Computed values

phonons alone in PBEsol, at 300 K gives TaSiAs (space group P4/nmm) an electronic mean free path ℓ at T = 300 K of 9.4 nm.

HSE06 gives Rb2Li2GeO4 (space group P-1) a magnetization M of 0.0 μ_B/atom.

r²SCAN predicts that Ba4BeO3Te2 (space group P63/mmc) has an enthalpy of formation of -2.5 eV/atom.

r²SCAN gives AgMoO2(AsO4) (space group Pnma) a volumetric mass density of 4.97 g/cm³ and a cohesive energy Ec of 4.62 eV/atom.

r²SCAN gives LaBi3O4S2 (space group Pc) a mean atomic volume of 19 Å^3/atom.

r2SCAN with independent particles and HSE06's gap predicts that Ba3NbSb2NTe (space group Pnma) (gap: HSE06, wavelength: 589, thickness: 100) has a polarization anisotropy of the absorption onset of 0.16 eV, an absorption coefficient at 589 nm of 29.86 per μm, a theoretical maximum solar cell efficiency for a film 100 nm thick of 23.7 % and an ion-clamped dielectric constant within the independent-particle approximation (IPA) of 7.97.

In experiments on NaNbO3 (lueshite, Pbcm), the density is 4.44 g/cm³. r²SCAN predicts that N-phase NaNbO3 has a volumetric mass density of 4.55 g/cm³ and a cohesive energy Ec of 5.95 eV/atom.

r²SCAN gives Zr6NiBi2 (space group P-62m) a transport spin polarisation Pt (negative for minority spin) of 0.0 %, a minimum plasma energy ħω_p over all directions of 1.66 eV, a maximum directional plasma frequency ωp,max of 4.71 eV, a ρλ product of 18.2 10⁻¹⁶ Ω m², a best-axis ρλ product of 7.7 10⁻¹⁶ Ω m² and a resistivity × electron MFP, worst axis of 56.9 10⁻¹⁶ Ω m².

r²SCAN predicts that CaSnSe2 (space group R-3m) has a high-frequency dielectric constant ε∞ (r2SCAN) of 8.71.

r2SCAN+rVV10 gives La4AsO4I (space group P4/mmm) a magnetization M of 0.0 μ_B/atom.

r2SCAN, from the Fermi surface gives YNbCo2Ge4 (space group Immm) an average plasma frequency ωp of 2.58 eV.

r²SCAN predicts that BaCd2PbBi (space group Cmcm) has a magnetization M of 0.0 μ_B/atom.

r²SCAN gives LuY3Te4 (space group Pm-3m) a mean atomic volume of 29 Å^3/atom.

r2SCAN+rVV10 predicts that AuI2Br (space group I4/mcm) has a magnetization M of 0.0 μ_B/atom.

HSE06 gives CaThF6 (space group P321) a calculated smallest direct band-gap energy Eg,dir of 7.82 eV, a calculated band gap with SOC of 7.76 eV, a volumetric mass density of 6.03 g/cm³ and a decomposition energy (negative if stable) of 83 meV per atom.

HSE06+D3 predicts that Zn2TeI2 (space group R-3m) has a magnetization M of 0.0 μ_B/atom.

r²SCAN predicts that NaIOF2 (space group Cmcm) has an ε∞ of 3.29, a lowest zone-center optical phonon frequency of -175 cm^-1 and a highest zone-centre phonon wavenumber with the longitudinal-optical (LO) correction of 565 cm^-1.

HSE06 gives aphthitalite (K3Na(SO4)2) an enthalpy of formation of -1.9 eV/atom.

In experiments on CdAs2 (I4122), the electronic permittivity is 10 (high-frequency reflectivity). r²SCAN gives CdAs2 (space group I4122) an ε∞ of 12.46.

HSE06 predicts that Na2CdSiO4 (space group I-42m) has a calculated smallest direct band-gap energy Eg,dir of 4.50 eV.

r²SCAN predicts that Ba2AlNbO6 (space group R-3m) has a volumetric mass density of 6.06 g/cm³, a decomposition energy (negative if stable) of 36 meV per atom and a cohesive energy Ec of 6.31 eV/atom.

r2SCAN+rVV10 gives NaBaSb (space group P-62m) an enthalpy of formation of -1.1 eV/atom.

r²SCAN predicts that Pd3TlInS2 (space group R-3m) has a magnetization M of 0.0 μ_B/atom.

r²SCAN gives K2MgZrO4 (space group C2/m) a mean atomic volume of 14 Å^3/atom.

r2SCAN with independent particles and HSE06's gap, where absorption reaches 1 per μm predicts that K4ZrSe4 (space group P-43m) (remark: by direct transitions alone, 0.10 eV above the indirect gap) has a photon energy at which the absorption coefficient reaches 1 μm⁻¹ of 3.65 eV.

the Bethe-Salpeter equation (on r2SCAN's bands) gives matlockite (PbClF) (space group P4/nmm) a BSE-calculated electron–hole binding energy of the lowest-lying spin-singlet exciton of 0.283 eV.

In experiments on ScF3 (Pm-3m), the volume is 16.15 Å³/atom (300 K, diffraction). r²SCAN gives ScF3 (space group Pm-3m) a mean atomic volume of 16 Å^3/atom.

PBE predicts that Mg2Rh2AgCd (space group P-3m1) has a mean atomic volume of 16 Å^3/atom.

r2SCAN+rVV10 predicts that Rb2HfCl6 (space group P-3m1) has a mean atomic volume of 28 Å^3/atom.

r2SCAN+rVV10 predicts that InGaS3 (space group R3m) has a CBM effective mass of 0.21 m_0.

r2SCAN, for the best-conducting or the mean polarisation predicts that MgPt (space group Pm-3m) has a lowest plasmon energy ħω_p (highest-conductivity or averaged polarization) of 15.68 eV.

HSE06 predicts that LaCd2SbO6 (space group R3) has an enthalpy of formation of -1.9 eV/atom.